Calculated properties

GGA-PBE run on LaTaFe4Si4 (C2/m) finished: average distance from the Ta site to its 16 nearest neighbors = 3.010 Å
HSE06@PBE run on MoSeTe (No. 6) finished: computed bandgap = 1.14 eV
GGA-PBEsol run on GeC, two-dimensional structure, uniaxial strain ε_xx = +0.8%, x ∥ shortest lattice vector finished: EA = 2.85 eV
DFT-LDA run on HgZnSe2 (P3m1) finished: V/N = 24.8 Å³ per atom
MACE-MPA-0 (machine-learned potential) run on SnPSe3 (No. 14) finished: V/N = 27.8 Å³ per atom [lab value: volume 25.23 Å³/atom (diffraction)]
PET-OMAD-S (machine-learned potential) run on Al2CuPt (No. 164) finished: softest optical mode frequency at q = 0 (negative if unstable) = 127.7 1/cm
rev-vdW-DF2 run on CoB (No. 62), ε_biax = -1.5% in the (001) plane (remark: doubtful) finished: electronic density of states near the Fermi level (within about 0.2 eV) = 0.146 states/eV per atom
r2SCAN+D3(BJ) run on GaInSb2 (No. 156) finished: K_0 = 49 GPa
GGA-PBEsol run on In2GaAlO6 (R3), +1.5% uniaxial strain along [11-20] finished: strain averaged over the two transverse directions = -0.460 %
PET-OMat-S (machine-learned potential) run on Cu2AgNi (No. 10) (remark: without LO-TO splitting) finished: highest phonon wavenumber at q = 0 (without LO–TO splitting) = 257 1/cm
GGA-PBEsol run on MgZnO2 (P3m1), +3% uniaxial strain along [11-20], other dimensions held finished: softest optical mode frequency at q = 0 (negative if unstable) = 131.7 1/cm, ⟨ε_∞⟩ = 3.869, long-wavelength refractive index n_∞ averaged over polarisation directions = 1.967
GGA-PBE run on NbTaLi2O6 (No. 146), ε_biax = -1.5% in the (0001) plane finished: hole eff. mass (directional harmonic avg.) = 1.855 mₑ, strain energy = 5.599 meV atom⁻¹, mean in-plane stress (negative in compression) = -4.882 GPa
HSE06@PBE run on GeO2 (No. 15) finished: computed bandgap = 5.48 eV [lab value: GeO2 (rutile, P42/mnm): band gap 4.68 eV]
PW91 run on Ni (Fm-3m) finished: electronic density of states near the Fermi level (within about 0.2 eV) = 1.603 states/eV per atom, ⟨v_F⟩ = 2.905 10⁵ m/s, near-E_F spin polarization = -78.68 %, highest spin magnetic moment among all atomic sites = 0.617 Bohr magnetons [lab value: ordered moment 0.6 μB (for Ni, reduced to saturation at 0 K)]
vdW-DF run on Zr2Hf3Se6Te4 (No. 156) finished: electronic density of states near the Fermi level (within about 0.4 eV) = 0.216 states/eV per atom
rev-vdW-DF2 run on ZrPtS4 (P2/m), -0.75% biaxial strain in the (100) plane finished: hole eff. mass (directional harmonic avg.) = 0.576 mₑ, strain energy = 1.084 meV atom⁻¹, mean in-plane stress (negative in compression) = -1.063 GPa
PET-OMat-S (machine-learned potential) run on WSiC2 (No. 186), ε_biax = -2% in the (11-20) plane finished: V/N = 11.5 Å³ per atom
PBE+D3(BJ) run on ScB2As3 (No. 164), external pressure of 4.5 GPa finished: electronic density of states near the Fermi level (within about 0.4 eV) = 0.502 states/eV per atom
r²SCAN run on Sn2Au2AgIn (No. 71), constrained to the InCuAu2Sn2 lattice (remark: doubtful: it relaxed to a cell whose proportions differ from the given one's by over 8%) finished: computed bandgap = 0.00 eV
GGA-PBEsol run on InSc4YN6 (No. 12), ε_biax = +1.6% in the (001) plane (remark: doubtful) finished: average electron effective mass = 0.32 mₑ
GGA-PBEsol run on Li2TiWO6 (R3), +2.4% uniaxial strain along [0001] finished: computed minimum direct band gap = 2.986 eV
GGA-PBE run on Al4GaPAs4 (No. 160), ε_biax = +1% in the (0001) plane (remark: doubtful) finished: static dielectric constant = 12.3
HSE run on rhombohedral perovskite NbKO3 finished: computed bandgap = 3.75 eV
r2SCAN+rVV10 run on PdSeS (No. 14), -1% [001] uniaxial strain (remark: doubtful: so small a gap may close between the k-points) finished: computed bandgap = 0.10 eV [lab value: unstrained PdSeS (alloy, Pbca): band gap 0.65 eV]
rVV10 run on WReS4 (P-6m2) finished: V/N = 18.6 Å³ per atom
GGA-PBEsol run on Mg5S4Se (No. 160) finished: E_form = -1.37 eV per atom
r²SCAN run on ZnS (No. 156), +2.4% uniaxial deformation along [1-100], cell otherwise fixed finished: mean nearest-neighbour (NN) spacing = 2.347 Å, shortest S–neighbor distance in the first coordination shell = 2.345 Å, distance from sulfur to the furthest atom in its first coordination sphere = 2.363 Å
r2SCAN+D3(BJ) run on CsCl-type CsBr (Pm-3m), at 3 GPa finished: V/N = 34.7 Å³ per atom
DFT-LDA run on ZrHfPb2O6 (No. 225) finished: average electron effective mass = 0.27 mₑ
SevenNet-0 (machine-learned potential) run on VTi2 (No. 187) finished: softest optical mode frequency at q = 0 (negative if unstable) = -93.72 1/cm
GGA-PBE run on Ta2Se5 (No. 65) finished: E_form = -0.38 eV per atom
r²SCAN run on CuAuCs2O2 (No. 12) finished: average electron effective mass = 0.98 mₑ